[GGA-PBEsol] γ-Si3N4 in #227, +3.6% shear strain between [001] and [110] (remark: without LO-TO splitting): ω_max(Γ) = 958 cm^-1 [observed: unstrained Si3N4 (P63/m): highest zone-centre phonon = 1047 cm⁻¹ (Raman)]
[HSE] Zr2MoAu in #123: average volume per atom = 19.1 Å³ per atom